Computed values

cubic SrTiO3 (-2% [110] uniaxial strain) was studied in r²SCAN+rVV10, where its lowest zone-center optical phonon frequency (negative if imaginary) equals -91.14 cm⁻¹.

ZrSi3C2Ge2 (Amm2, orthorhombic) was studied in r²SCAN, where its density of states within about 0.2 eV of the Fermi energy equals 0.209 states/eV per atom.

Within r²SCAN, Mo4S3Se3Te2 (P3m1, trigonal) (remark: doubtful) is found to have an electron effective mass m* of 0.71 m₀.

PtS (P42/mmc, tetragonal) (biaxial ε∥ = +0.75%, (001) plane) was studied in GGA-PBE (remark: without LO-TO splitting), where its highest optical phonon frequency at Γ equals 452 cm⁻¹.

Within MACE-MPA-0 (machine-learned potential), MgCd2Te3 (Immm, orthorhombic) is found to have a V/N of 28.4 Å^3/atom.

Within PET-OMat-S (machine-learned potential), Zr2SiC3 (Cm, monoclinic) is found to have a lowest zone-center optical phonon frequency (negative if imaginary) of 165.7 cm⁻¹.

Within PBE0@PBE, Sr3PbF8 (Pm-3m, cubic) (cell parameters taken from Ca3PbF8) is found to have a calculated lowest direct bandgap of 7.875 eV.

Within PET-MAD-S 1.6 (machine-learned potential), Ta2Nb4AsP5 (Cm, monoclinic) is found to have a bulk modulus K of 168 GPa.

CoNi2Si6 (I4/mmm, tetragonal) was studied in GGA-PBE, where its unit-cell parameter a equals 3.822 Å, its lattice parameter c equals 16.14 Å, its density ρ equals 4.857 g/cc and its ⟨dNN⟩ equals 2.323 Å.

W3MoO12 (Cm) (at 5 GPa) was studied in r²SCAN, where its unit-cell parameter a equals 10.64 Å, its cell parameter along the b axis equals 10.65 Å, its lattice parameter c equals 3.857 Å and its density ρ equals 6.383 g/cc.

Within TPSS, TiN (-1.2% [111] uniaxial strain) is found to have a V/N of 9.5 Å^3/atom. Measurements on unstrained TiN (Fm-3m) find a volume of 9.49 Å³/atom (diffraction).

GeSi3C4 (Pmm2, orthorhombic) (pressure: 4 GPa) was studied in LDA, where its density of states within about 0.2 eV of the Fermi energy equals 0.177 states/eV per atom.

Within r²SCAN, Ta2NbCo9 (P-3m1, trigonal) (pressure: 2.5 GPa) is found to have a unit-cell parameter a of 5.078 Å, a lattice parameter c of 6.220 Å, a density ρ of 11.78 g/cc, a ⟨dNN⟩ of 2.538 Å, a shortest bond length from Nb to its first coordination sphere of 2.538 Å and a distance from niobium to the furthest atom in its first coordination sphere of 2.539 Å.

CrMoN2 (P-3m1, trigonal) was studied in GGA-PBE (remark: doubtful), where its V/N equals 9.1 Å^3/atom.

Within GGA-PBEsol, Zn3SSe2 (Immm, orthorhombic) is found to have a V/N of 17.5 Å^3/atom.

SnCdSe2 (P4/mmm) (+2.4% uniaxial strain along [001]) was studied in r²SCAN (remark: doubtful), where its mean Fermi speed equals 6.983 10⁵ m/s.